DFT results

According to r2SCAN, ordered Sn0.5Ge0.5 (R-3m, no. 166) (under biaxial strain of +3% in the (0001) plane) has a (0001) out-of-plane strain of -1.530 %.
At the LDA level, CuCrTiS4 (Imma) (-0.5% biaxial strain in the (100) plane) shows a net magnetic moment μ of 0.4 μ_B/atom.
According to PBE, LuAlO3 (R3c) (on the lattice of InAlO3) has a lowest ω_opt(Γ) (< 0 if imaginary) of 125.3 cm-1.
According to LAK, Al5CuPt (Cm, no. 8) (at the lattice parameters of NiCuAl5) has a density of states within about 0.2 eV of the Fermi energy of 0.287 states/eV per atom.
According to PBE, CdZnGa4O8 (C2/m) has a lowest ω_opt(Γ) (< 0 if imaginary) of 69.95 cm-1.
At the PBE+D3(BJ) level, Sn2LaKO6 (P4/mmm, no. 123) shows a CBM effective mass of 0.21 m0.
According to PBEsol, NiPdSi2 (Pmn21, no. 31) has a density of 6.931 g/cm^3, a mean NN distance of 2.334 Å, a unit-cell parameter a of 3.387 Å, a unit-cell parameter b of 5.371 Å, a c lattice constant of 5.828 Å and a ⟨d⟩ from the Si site to its 8 NNs of 2.493 Å.
At the r2SCAN level, WZrN2 (P-6m2, no. 187) (at 4 GPa) shows a V/N of 11 Å³/atom.
According to PBEsol, TiTaN2 (P-6, no. 174) (under biaxial strain of -1.5% in the (0001) plane) has a V/N of 10 Å³/atom.
According to PBEsol, BiMgBaCl (P4/nmm, no. 129) has a V/N of 35 Å³/atom.
In the lab, CuAu (P4/mmm) shows a formation enthalpy of -18 kJ/mol, or -0.093 eV/atom (320 K). At the PBEsol level, CuAu (P63/mmc, no. 194) shows a formation enthalpy of 0.3 eV per atom.
At the SevenNet-l3i5 (machine-learned potential) level, Cd2SnSe2Te (P-3m1, no. 164) (remark: without LO-TO splitting) shows a highest-frequency Γ mode without LO–TO splitting of 146 cm-1.
At the r2SCAN level, Al5B2As7 (R3m) shows a density of 3.970 g/cm^3, a mean NN distance of 2.295 Å, a unit-cell parameter a of 3.845 Å, a c lattice constant of 66.73 Å and an As-site bond distance averaged over the first neighbor shell of 2.358 Å.
According to WC+U, C15 Pd2Ca (Fd-3m, no. 227) has a density of states within about 0.2 eV of the Fermi energy of 0.560 states/eV per atom.
At the MS2 level, rock-salt HgTe (Fm-3m) shows a density of states within about 0.2 eV of the Fermi energy of 0.584 states/eV per atom and an average band velocity magnitude at E_F of 7.930 10⁵ m/s.
According to r2SCAN+rVV10, a 2D slab of H2FeO2 (isotropic in-plane strain of -0.5%) has a maximum atom-resolved spin moment of 3.671 μ_B.